Computed values

compound & space group & system & functional & remark & result & experiment \\
\hline
(01$\bar{1}$2)-oriented LaPaNi$_2$Si$_2$ surface & P$\bar{3}$m1, No. 164 & spin polarization neglected & r²SCAN & - & surface energy 1.35 J/m2 & - \\
(010)-oriented LaY$_2$IrN surface & Cmcm, No. 63 & - & r²SCAN & perhaps lowered by a distortion & surface energy 1.38 J/m2 & - \\
Sc7AlN8 & R-3m & - & HSE06 & - & computed band gap 1.03 eV & - \\
SrLa$_3$Al$_4$O$_{12}$ & P4/mmm, No. 123 & $\mathrm{V_{O}}^{×}$ center, under oxygen-rich conditions & r²SCAN & - & defect formation energy 0.25 eV & - \\
Sr2GaTaO6 & I4/m & - & r²SCAN & - & energy of formation -3.05 eV/atom & - \\
SrLa2Co2ThO8 & P4/nbm & (112) surface & r²SCAN & - & surface energy 0.95 J/m2 & - \\
NaTeO$_3$ & R3, No. 146 & - & r²SCAN+rVV10 & - & energy of formation -1.38 eV/atom & - \\
sulvanite Cu$_3$VS$_4$ & P$\bar{4}$3m, No. 215 & - & HSE06 & - & computed band gap 2.04 eV & band gap = 1.55 eV (powder, optical spectroscopy) \\
K$_2$Th$_2$O$_5$ & C2/m, No. 12 & - & PBEsol & - & energy of formation -2.97 eV/atom & - \\
RuSbI & P2$_1$3, No. 198 & - & r²SCAN+rVV10 & - & bulk modulus 103 GPa & - \\
Ti$_2$FeCo$_3$Ge$_2$ & Pn$\bar{3}$m, No. 224 & - & r²SCAN & - & density 8.06 g/cm³; energy above competing phases 57 meV/atom; cohesive energy 4.93 eV/atom; states at Fermi level 0.23 per eV per atom & - \\
BSe (boron monoselenide) & R3m, No. 160 & - & rev-vdW-DF2 & - & net moment 0.00 μB/atom & - \\
CsCuF$_4$ & Cmc2$_1$, No. 36 & - & r²SCAN+rVV10 & - & density 3.94 g/cm³; energy above competing phases 90 meV/atom; cohesive energy 3.54 eV/atom & - \\
LuMo3 & P4/nmm & - & r²SCAN & - & shear modulus 73 GPa; Young's modulus 185 GPa & - \\
Zr7WNi8As8 & Pm & - & r²SCAN & - & computed band gap 0.00 eV & - \\
Ti$_2$PbO & P6$_3$/mmc, No. 194 & - & r²SCAN & - & energy of formation -1.28 eV/atom & - \\